Computed values

| Crystal | Symmetry | System | measured | Method | Remark | Result |
|---|---|---|---|---|---|---|
| hexagonal HfOsGe | P-62m, #189 | - | - | the RPA on formation and cohesion (on r2SCAN's orbitals) | - | E_coh (RPA) 6.89 eV per atom; RPA energy of formation ΔEf -0.598 eV per atom |
| rhombohedral TiNb2C2 | R-3m, #166 | - | - | DFT (r2SCAN) | - | r2SCAN logarithmically averaged phonon energy ħω_log 31.4 meV; twice the first moment of the Eliashberg function α²F(ω) in r2SCAN 459 meV² |
| monoclinic BeAl2SiN4 | Pc, #7 | - | - | hybrid DFT (HSE06) | - | theoretical E_gap 6.4 eV |
| tetragonal LaRu2Si2 | I4/mmm, #139 | - | - | DFT (r2SCAN) | - | mean atomic volume 18 A^3/atom |
| tetragonal Mn2Al | I4/mmm, #139 | - | - | r2SCAN+DMFT at 600 K with a fixed double counting | - | magnetic-ion contribution to the states at the poorer edge of the DMFT gap (0 if there is no gap or a wide band sets it) 0.00 % |
| pilsenite (Bi4Te3) | - | - | - | DFT (LDA) | - | magnetization M 0.0 μ_B/atom |
| Al2SnO4 | Ama2 | (011) surface | - | r2SCAN+rVV10 | may be polar | surface energy per unit area 1.4 J m⁻² |
| tetragonal Ba2NiH5 | P4/nmm, #129 | - | - | DFT (r2SCAN) | - | formation energy from the elements -0.5 eV per atom |
| cubic TaGe | P2_13, #198 | (210) surface | - | DFT (r2SCAN) | - | surface energy per unit area 2.1 J m⁻² |
| Dy3Co6Ge5 | Immm | - | - | r2SCAN+Gutzwiller | 4f moments left out | mass enhancement in the Gutzwiller approximation 1.15; √⟨m_z²⟩ on the most magnetic site (DFT+Gutzwiller) 1.378 Bohr magnetons |
| cubic Y3ScO6 | Ia-3, #206 | - | - | DFT (r2SCAN) | - | theoretical E_gap 4.3 eV |
| orthorhombic Sm4AlSe2 | Cmcm, #63 | - | - | r2SCAN+rVV10 | 4f moments left out | maximum magnetic moment on an individual atom 0.07 Bohr magnetons; magnetisation μ0M 0.00 T; abs(P(EF)) 0.00 % |
| stannite CuZn2GaSe4 | I-42m | - | - | AFQMC on cohesion (with the RPA's size correction) | - | E_coh (AFQMC) 3.227 eV per atom; relative correlation contribution to the cohesive energy 43 % |
| orthorhombic CoGaGe | Pnma, #62 | (212) surface, NM calculation | - | DFT (r2SCAN) | - | surface energy per unit area 1.1 J m⁻² |
| L12 TiPt3 | - | - | - | the RPA on formation and cohesion (on r2SCAN's orbitals) | from hcp Ti | RPA energy of formation ΔEf -0.883 eV per atom |
| LiBaP | P63/mmc | (10-11) surface | - | DFT (r2SCAN) | may be polar | surface energy per unit area 0.9 J m⁻² |
| orthorhombic Li2MgH4 | Pbam, #55 | - | - | GW (G₀W₀@r2SCAN) | - | theoretical E_gap 6.1 eV |
| hexagonal RbGaSn | P6_3/mmc, #194 | - | - | r2SCAN+rVV10 | - | formation energy from the elements -0.3 eV per atom |
| CaNi2SnAs | I4mm | (001) surface, no spin | - | DFT (r2SCAN) | - | surface energy per unit area 0.8 J m⁻² |
| rhombohedral CeMn2SnO6 | R3, #146 | - | - | r2SCAN+U | - | magnetization M 0.0 μ_B/atom |
| trigonal SrPt2O6 | P-31m, #162 | - | - | DFT (r2SCAN) | - | formation energy from the elements -1.2 eV per atom |
| tetragonal Y2NpS3 | I4/mmm, #139 | - | - | DFT (r2SCAN) | - | magnetization M 0.0 μ_B/atom |
| cubic Mn3AlC | Pm-3m, #221 | - | ordered moment = 1.25 μB (perovskite type, for Mn), net moment = 0.72 μB/atom (extrapolated to 0 K, from the saturation magnetisation, on an induction-melted alloy) | DFT (r2SCAN) | - | maximum magnetic moment on an individual atom 2.96 Bohr magnetons; magnetisation μ0M 0.00 T; abs(P(EF)) 0.00 %; magnetic energy difference ΔE = E_other − EFM (lowest-energy other order) -16 meV per magnetic atom |
| YPt5Al2 | I4/mmm | - | - | DFT (r2SCAN) | - | magnetization M 0.0 μ_B/atom |
| rhombohedral NiMnF6 | R-3, #148 | start: r²SCAN | - | spin-polarised G₀W₀@r2SCAN | - | G0W0 quasiparticle energy of the lowest unoccupied d level measured from EC (r2SCAN start) 0.00 eV |
| BiGeSe | C2/m | (100) surface | - | r2SCAN+rVV10 | - | surface energy per unit area 0.2 J m⁻² |
| pyrochlore Y2Ti2O7 | Fd-3m, #227 | - | - | hybrid DFT (HSE06) | - | magnetization M 0.0 μ_B/atom |
| monoclinic SrMg2Ga2N4 | Cm, #8 | - | - | DFT (r2SCAN) | - | formation energy from the elements -0.8 eV per atom |
| orthorhombic Ni5Si2 | Cccm, #66 | - | Ni5Si2 (hexagonal, P321): density = 7.58 g/cm³ | DFT (r2SCAN) | - | D_calc 7.66 g/cc; formation energy ΔEcp relative to the most competing phases 45 meV atom⁻¹; E_coh per atom 5.09 eV per atom; DOS(EF) 0.49 per eV per atom |
| LaRhTe | F-43m | - | - | r2SCAN, for one domain at 0 K | - | unsigned longitudinal piezoelectric modulus d in the c direction 0.0 pC/N |
| orthorhombic SmVSb3 | Pbcm, #57 | - | - | DFT-PBEsol | - | mean atomic volume 24 A^3/atom |
| PbZrO4 | P2/c | - | - | DFT (r2SCAN) | - | D_calc 7.64 g/cc; formation energy ΔEcp relative to the most competing phases 35 meV atom⁻¹; E_coh per atom 5.63 eV per atom |